IrNi3Si8 in Cmmm / r2SCAN meta-GGA / density of states within about 0.4 eV of the Fermi level 0.212 states/eV per atom
CoCu in R-3m / r2SCAN meta-GGA / density of states within about 0.2 eV of the Fermi level 0.550 states/eV per atom / mean Fermi velocity 5.237 10⁵ m/s / spin polarisation near the Fermi level -53.91 % / largest spin moment on one atom 1.952 μB
cubic ordered Zn₀.₇₅Cd₀.₂₅F₂ in #221 / PET-MAD-S 1.6 (machine-learned potential) / energy of formation -2.5 eV per atom
trigonal ordered AlP₀.₅As₀.₅ in #156, -4.5% isotropic strain within the (112̄0) plane / GGA-PBEsol / lattice constant a 3.842 Å / lattice constant c 18.53 Å / density 3.231 g/cm³ / mean distance to the nearest neighbour 2.348 Å / shortest distance from P to its first shell of neighbours 2.324 Å / longest distance from P to its first shell of neighbours 2.379 Å
tetragonal HfRuSe₄ (hafnium ruthenium selenide) in #123 / GGA-PBE / energy of formation -0.5 eV per atom
dolomite CaMgC₂O₆ in #148, -2.4% isotropic strain within the (0001) plane / r²SCAN+rVV10 / volume 10 Å³ per atom [lab value: unstrained CaMgC2O6 (R-3): volume 10.71 Å³/atom (diffraction)]
tetragonal W₄PBr in #99 / rev-vdW-DF2 / energy of formation 0.1 eV per atom
tetragonal In in #139 / PET-OMat-S (machine-learned potential) / volume 28 Å³ per atom [lab value: volume 26.14 Å³/atom (diffraction)]
monoclinic Ga₃P₂As in #9, -1% isotropic strain within the (001) plane / GGA-PBEsol / volume 21 Å³ per atom
trigonal AlScO₃ (aluminum scandium oxide) in #156, at 4.5 GPa / r2SCAN meta-GGA / density 3.735 g/cm³ / mean distance to the nearest neighbour 1.874 Å / mean distance from the Al site to its 8 nearest neighbours 2.433 Å [lab value: AlScO3 (perovskite, Pnma) at ambient pressure: density 4.28 g/cm³]
PtCuIr in F-43m / GGA-PBEsol / volume 15 Å³ per atom
orthorhombic ordered Hf₀.₅Zr₀.₅N in #43 / DFT-LDA / density of states within about 0.4 eV of the Fermi level 0.256 states/eV per atom
orthorhombic Mo-Ru-Co compound Mo₂Ru₅Co in #38, +2% biaxial strain parallel to (010), zero out-of-plane strain / GGA-PBE / mean distance to the nearest neighbour 2.688 Å / shortest distance from Ru to its first shell of neighbours 2.655 Å / longest distance from Ru to its first shell of neighbours 2.834 Å
CdC₁₂ (cadmium carbide), isolated sheet / PET-OMat-S (machine-learned potential) / lowest optical phonon at the zone centre (negative if imaginary) -44.41 cm⁻¹
hexagonal VMoSi (vanadium molybdenum silicide) in #189, at 3 GPa / GGA-PBEsol / density of states within about 0.2 eV of the Fermi level 0.505 states/eV per atom
cubic Ce-Ga compound Ce₃Ga in #221, at 1 GPa / DFT-LDA / lattice constant a 4.453 Å / density 9.215 g/cm³ / mean distance to the nearest neighbour 3.149 Å / shortest distance from Ga to its first shell of neighbours 3.149 Å / longest distance from Ga to its first shell of neighbours 3.149 Å / change in volume -1.365 %
LiTaO3 in R-3c, at 4 GPa / GGA-PBEsol / volume 10 Å³ per atom [lab value: LiTaO3 (R3c) at ambient pressure: volume 10.57 Å³/atom (293 K, diffraction)]
IrRhNiAl3 in P4mm / BLYP / calculated band gap 0.0 eV
monoclinic GeSi₂O₆ in #5, under uniaxial strain of -1% in the [001] direction / GGA-PBEsol / mean electron mass 0.52 electron masses
β-Si₃N₄, sheared by +2.25% between the [112̄0] and [11̄00] axes / PBE+D3 / hole mass (harmonic mean over directions) 0.997 m_e / energy relative to the unstrained cell 1.765 meV/atom / shear stress 2.347 GPa
dolomite-type BaB₂TiO₆ in #148, under uniaxial strain of +3% in the [0001] direction / GGA-PBEsol / lowest optical phonon at the zone centre (negative if imaginary) 87.77 cm⁻¹ / mean electronic relative permittivity 4.119 / long-wavelength refractive index (mean over directions) 2.030 / birefringence (extraordinary less ordinary index) -0.244
MoO₃ (molybdenum oxide), isolated sheet / GGA-PBE / ionization potential 8.5 eV
tetragonal CsK₂VF₇ (cesium potassium vanadium fluoride) in #127 / PBE+U / largest spin moment on one atom 0.980 μB
Pb3Mo2O7 in I4/mmm / LAK / density of states within about 0.4 eV of the Fermi level 0.421 states/eV per atom